Calculated properties

The (100) surface plane of rutile VO2 (P42/mnm) (11.5 Å thin film) was studied in DFT-PBE, where its surface energy equals 0.45 J m⁻².

NiCoFe (P2/m) was studied in SevenNet-l3i5 (machine-learned potential) (remark: without LO-TO splitting), where its highest optical phonon frequency at Γ equals 250 1/cm.

The (110) surface plane of PdPtFe2 (Pmmm) (4.3 Å thin film) was studied in DFT-PBEsol (remark: doubtful: differences from other cells or methods may come from unequal k-meshes, smearings or other settings), where its maximum local spin moment equals 3.008 μ_B.

Within PET-OMat-S (machine-learned potential), the (110) surface plane of PtCu (P4/mmm) (3.9 Å thin film) is found to have a surface energy of 1.82 J m⁻².

Within r2SCAN+D3(BJ), ordered Sn0.5Si0.5O2 (P21) is found to have a calculated max. energy gap near EF of 3.386 eV and a calculated energy gap between occupied and unoccupied states of 3.386 eV.

Within rev-vdW-DF2, Zr4HfC2N3 (Cm) is found to have a DOS near EF (about ±0.4 eV) of 0.255 states/eV per atom.

A neutral Pd-on-As antisite in PdAs2 (Pa-3) (24-atom cell, Pd-rich) was studied in DFT-r2SCAN (remark: doubtful: it includes the strain energy of another functional's geometry), where its E_form equals 0.88 eV.

Zn2CdTe2Se (P3m1) was studied in PET-OMat-S+D3(BJ) (machine-learned potential), where its ΔEf equals -0.41 eV atom⁻¹.

cubic WC was studied in RPBE, where its DOS near EF (about ±0.4 eV) equals 0.518 states/eV per atom.

Ge3SiO8 (P2/m) was studied in DFT-PBE, where its electron band mass equals 0.27 m0.

Pb on the Ga site in wurtzite GaN (1 of 18 replaced) was studied in DFT (LDA) (remark: doubtful: it includes the strain energy of another functional's geometry), where its substitution energy E_sub equals 4.15 eV.

WNiSrBaO6 (F-43m) was studied in PET-OMat-S (machine-learned potential), where its maximum zone-centre vibrational frequency of the computational cell equals 806.4 1/cm.

MgTiSnO5 (Cmc21) was studied in SevenNet-l3i5 (machine-learned potential), where its ΔEf equals -2.41 eV atom⁻¹.

MgZn2Cd2O5 (Cm) was studied in SevenNet-0 (machine-learned potential), where its transverse sound velocity vt of the polycrystalline aggregate equals 2.375 km/s and its Debye temperature ΘD from the average sound velocity equals 330.3 K.

Within DFT-PBEsol, Zn substituting for Ni in Ni (Fm-3m) (1 in 27) is found to have an a of 3.470 angstrom, a doped-site bond distance d_avg, averaged over the 12 nearest neighbours of 2.467 angstrom and a relative change in volume per atom of 0.704 %.

InAlMg2P2O10 (P21) was studied in DFT-r2SCAN (remark: doubtful), where its harmonic mean of the directional hole effective masses equals 4.853 m0.

The (100) surface plane of gamma''-NbNi3 (I4/mmm) (5.5 Å thin film) was studied in DFT-r2SCAN, where its work function φ equals 4.47 eV.

A neutral Hf vacancy (site 2 of 2) in Hf3SnS8 (P-3m1) (36-atom cell) was studied in PBE+D3(BJ) (remark: doubtful: the moment doesn't fit the electron count, so bands are partly filled on this k-mesh), where its calculated energy gap between occupied and unoccupied states equals 0.000 eV.

A neutral O monovacancy (next to 3 In and 1 Mg) in AlInMgO4 (R3m) (28-atom host supercell) was studied in HSE06@PBE, where its calculated max. energy gap near EF equals 2.276 eV and its calculated energy gap between occupied and unoccupied states equals 2.276 eV.

Within DFT (LDA), the (010) surface of monoclinic ZrO2 (P21/c) (7.9 Å film) is found to have a calculated bandgap energy of 2.46 eV. In the lab, bulk ZrO2 (P21/c) shows a band gap of 5.5 eV.

Within r2SCAN+rVV10, TaCrO4 (I41md) is found to have a maximum local spin moment of 2.415 μ_B.

Within HSE06@PBE, the (110) surface plane of CaC2-type BaO2 (16.0 Å thin film) (remark: doubtful: the cell, or its vacuum, may be too small for this result) is found to have a calculated bandgap energy of 3.73 eV.

Within HSEsol, the (010) surface of RbAgHfTe3 (P21/m) (4.2 Å film) is found to have an ionization energy of 5.76 eV.

A two-dimensional (2D) nanosheet of WTeS (C2/m) (1-layer) was studied in HSE06@PBE, where its electron affinity (EA) equals 3.13 eV.

CsScMoWO8 (P3m1) was studied in DFT (LDA) (remark: doubtful), where its harmonic mean of the directional hole effective masses equals 3.267 m0.

Al3In2P2As3 (R3m) was studied in DFT-PBE (remark: doubtful: it includes the strain energy of another functional's geometry), where its ΔEf equals -0.39 eV atom⁻¹.

Sn on the Si site (next to 4 Al, 2 In and 3 Mg) in Al2InMgSi2 (Pmn21) (1 of 8 replaced) was studied in DFT (LDA), where its DOS near EF (about ±0.4 eV) equals 0.354 states/eV per atom.

A two-dimensional (2D) nanosheet of SnVSe4 (C2/m) (2L) was studied in DFT (LDA), where its total magnetic moment per atom equals 0.00 μB per atom.

Within DFT-PBE, Zn2CdMgO4 (Amm2) is found to have an a of 3.349 angstrom, a b-axis lattice constant of 7.975 angstrom and a lattice constant c of 8.352 angstrom.

Within DFT-PBEsol, S on the Br site in a sheet of BiInPBr (with 11.1% sulfur and +2% equibiaxial strain in the sheet plane) is found to have a thickness t measured between outermost atomic centres of 4.880 angstrom, a doped-site bond distance d_avg, averaged over the 3 nearest neighbours of 2.575 angstrom and a change in the in-plane area per atom of 0.000 %.

The (101) surface plane of gamma AlTi (11.5 Å thin film) was studied in DFT-r2SCAN, where its average nearest-neighbor distance equals 2.779 angstrom, its vertical distance between the film's topmost and bottommost nuclei equals 9.340 angstrom and its minimum atomic pair distance r_min equals 2.749 angstrom.

Within HSE06@PBE, ZnSiN2 (R3m) is found to have a calculated smallest direct gap of 2.057 eV.